| Compound | Space group | Case | Method | Remark | Top optical phonon [cm-1] | measured |
|---|---|---|---|---|---|---|
| InAl₃P₃As | Pm | using the GaAl₃P₃As cell parameters | MACE-MPA-0 (machine-learned potential) | without LO-TO splitting | 451 | - |
| rock-salt zinc(II) selenide | - | +3% (001) biaxial strain | HSE03 | without LO-TO splitting | 112 | unstrained ZnSe (zinc blende, F-43m): highest zone-centre phonon = 205 cm⁻¹ (powder, 300 K, Raman scattering) |
| full-Heusler Co₂MnSb | - | P = 1.5 GPa | LDA | without LO-TO splitting | 248 | - |
| HfNbSe3Te | P3m1 | - | optB88-vdW | without LO-TO splitting | 266 | - |
| MgBeSbH | P3m1 | - | r2SCAN | without LO-TO splitting | 1677 | - |
| Sn₃GeO₈ | Immm | - | PBEsol | without LO-TO splitting | 769 | - |
| LaHgO6I | P312 | - | PBEsol | without LO-TO splitting | 687 | - |
| SnSiC | P-3m1 | - | SevenNet-0 (machine-learned potential) | without LO-TO splitting | 1214 | - |
| CaSbO₂Cl | P2₁/m | -2% (001) biaxial strain | PBEsol | without LO-TO splitting | 628 | - |
| La4Se3O4 | Amm2 | -0.8% biaxial strain in the (010) plane | PBEsol | without LO-TO splitting | 477 | - |
| Fe₄HfSi₃ | P4/mmm | - | PBEsol | without LO-TO splitting | 436 | - |
| tetragonal yttrium disilicide | - | -1.5% (110) biaxial strain | PET-OMat-S (machine-learned potential) | without LO-TO splitting | 412 | - |
| Sc₂InAlN₄ | Cmmm | - | r2SCAN | without LO-TO splitting | 677 | - |
| Cs₂PdF₃Cl | Amm2 | - | r²SCAN+D3(BJ)-ATM | without LO-TO splitting | 503 | - |
| Bi2STeCl2 | P3m1 | - | LDA | without LO-TO splitting | 248 | - |
| Sr₂PtAl | R3m | +1% axial strain in the [11-20] direction | PBEsol | without LO-TO splitting | 303 | - |